Computed values

ZrVMo$_2$ (P2/m, no. 10)
functional: r2SCAN meta-GGA
lowest zone-centre optic mode frequency (negative when imaginary): 135.1 1/cm

SrBiNO$_2$ (I4/mcm, no. 140)
functional: DFT (PBEsol)
calculated density: 7.653 g cm⁻³
average distance from each atom to its closest neighbor: 2.238 Å
unit-cell edge length a: 5.923 Å
c: 8.476 Å
average Bi-site bond length (6 nearest neighbors): 2.156 Å

BaFe$_2$ZrO$_6$ (R3, no. 146)
functional: DFT (PBE)
mean atomic volume: 13 Å3/atom

cubic LaAlO3 (Pm-3m)
functional: r2SCAN meta-GGA
mean atomic volume: 11 Å3/atom
experiment: volume = 11.11 Å³/atom (diffraction)

PbSnAs$_2$ (R3m, no. 160)
functional: PBE+D3
remark: doubtful: it includes the strain energy of another functional's geometry
formation enthalpy: 0.0 eV/atom

Ta$_4$Ru$_2$C$_3$N$_3$ (P$\bar{6}$2m, no. 189), under biaxial strain of +1.5% in the (10$\bar{1}$0) plane
functional: PET-OMAD-S (machine-learned potential)
energy relative to the unstrained structure: 8.529 meV/atom
mean in-plane stress (negative in compression): 8.618 GPa

HgPbO$_3$ (R32, no. 155)
functional: r2SCAN meta-GGA
formation enthalpy: -0.7 eV/atom

BiSe2 (C2/m)
functional: r2SCAN+D3(BJ)
calculated density: 7.301 g cm⁻³
average distance from each atom to its closest neighbor: 2.606 Å
unit-cell edge length a: 16.74 Å
lattice parameter b: 4.162 Å
c: 12.09 Å
lattice parameter β (conventional cell): 127.6 °

In$_4$Sb$_3$As (P$\bar{4}$3m, no. 215)
functional: DFT (PBE)
calculated density: 5.378 g cm⁻³
average distance from each atom to its closest neighbor: 2.778 Å
unit-cell edge length a: 6.524 Å
average As-site bond length (4 nearest neighbors): 2.731 Å

ZrSnSe$_4$ (P$\bar{4}$m2, no. 115)
functional: PET-MAD-S 1.6 (machine-learned potential)
c$_{11}$: 61.68 GPa
c$_{12}$: 104.0 GPa
c$_{13}$: 37.39 GPa
c$_{33}$: 52.52 GPa
c$_{44}$: -46.77 GPa

Rb$_4$Cd$_2$CS$_2$ (P4/mmm, no. 123)
functional: DFT (PBE)
calculated density: 3.771 g cm⁻³
average distance from each atom to its closest neighbor: 3.000 Å
unit-cell edge length a: 5.142 Å
c: 10.71 Å
average Rb-site bond length (5 nearest neighbors): 3.278 Å

Ti$_4$Si$_3$Ge (P2/m, no. 10), under uniaxial strain of +1.5% in the [100] direction
functional: DFT (PBEsol)
DOS within ~0.2 eV of E$_F$: 0.525 states/eV per atom
energy relative to the unstrained structure: 1.256 meV/atom
σ (uniaxial, tension positive): 1.625 GPa

Bi2S3, sheet
functional: HSE06@PBE
calculated direct band gap: 2.016 eV

cubic BaTiO3 (Pm-3m), +4.5% uniaxial strain along [001]
functional: DFT (PBE)
energy relative to the unstrained structure: 16.00 meV/atom
σ (uniaxial, tension positive): 8.165 GPa

huntite-type YGa$_3$B$_4$O$_{12}$
functional: MACE-MPA-0 (machine-learned potential)
formation enthalpy: -2.5 eV/atom

TlNb$_2$VO$_8$ (C2/c, no. 15)
functional: PBE+U
unit-cell edge length a: 9.725 Å
lattice parameter b: 11.68 Å
c: 5.200 Å
lattice parameter β (conventional cell): 90.60 °

wurtzite AlN (P6$_3$mc, no. 186)
functional: PET-OMAD-S (machine-learned potential)
formation enthalpy: -1.5 eV/atom
experiment: formation enthalpy = -318 kJ/mol, or -1.65 eV/atom (hexagonal, 298.15 K)

AuVF$_4$ (Pmmn, no. 59)
functional: PBE+U
formation enthalpy: -2.3 eV/atom

ZrWSe$_4$ (P4/mmm, no. 123)
functional: DFT (PBEsol)
formation enthalpy: -0.4 eV/atom

RePtSb (F$\bar{4}$3m, no. 216)
functional: DFT (PBEsol)
calculated energy band gap: 0.0 eV

MoB-type WB, under uniaxial strain of -4.5% in the [001] direction
functional: r2SCAN meta-GGA
mean atomic volume: 10 Å3/atom
experiment: unstrained WB (I41/amd): volume = 10.27 Å³/atom (diffraction)

PbCl2, sheet, +3% biaxial strain in its plane
functional: DFT (PBE)
energy relative to the unstrained structure: 6.717 meV/atom
mean in-plane stress (σ$_{xx}$ + σ$_{yy}$)/2 (negative in compression): 0.608 N/m

GeZn$_3$O$_4$ (P3m1, no. 156)
functional: MACE-MPA-0 (machine-learned potential)
remark: without LO-TO splitting
ω$_{max}$(Γ): 538 1/cm

MnB$_2$ (P6/mmm, no. 191), applied [11$\bar{2}$0]–[0001] shear of +6.75%
functional: DFT (PBE)
remark: not the ground state
magnetic moment per atom: 0.6 μ_B/atom
experiment: unstrained MnB2 (AlB2 type, P6/mmm): saturation moment per atom = 0.0633 μB

Sr2HfSnO6 (P4/mbm)
functional: r2SCAN meta-GGA
remark: doubtful
harmonic mean of the directional hole effective masses: 2.127 m_e

SrSnO$_2$ (Cmc2$_1$, no. 36)
functional: rVV10
lowest zone-centre optic mode frequency (negative when imaginary): -118.6 1/cm

HfSi2O6 (C222)
functional: DFT (PBEsol)
effective mass of electrons: 0.57 m_e

WMoS$_4$ (P$\bar{6}$m2, no. 187), under biaxial strain of +0.5% in the (0001) plane
functional: DFT (PBE)
effective mass of electrons: 0.58 m_e

cubic CdTe, +1% [111] uniaxial strain, lateral dimensions fixed
functional: MACE-MPA-0+D3(BJ) (machine-learned potential)
energy relative to the unstrained structure: 0.675 meV/atom
σ (uniaxial, tension positive): 0.603 GPa

SrPbTi$_2$O$_6$ (I$\bar{4}$2m, no. 121), under biaxial strain of +2.25% in the (110) plane
functional: DFT (PBE)
lattice strain perpendicular to the (110) planes: -1.481 %

LiBiSe$_2$ (P4mm, no. 99)
functional: r2SCAN meta-GGA
mean atomic volume: 25 Å3/atom

cubic perovskite LiWO$_3$ (Pm$\bar{3}$m, no. 221)
functional: DFT (PBEsol)
calculated density: 6.924 g cm⁻³
average distance from each atom to its closest neighbor: 2.087 Å
unit-cell edge length a: 3.854 Å
average Li-site bond length (12 nearest neighbors): 2.725 Å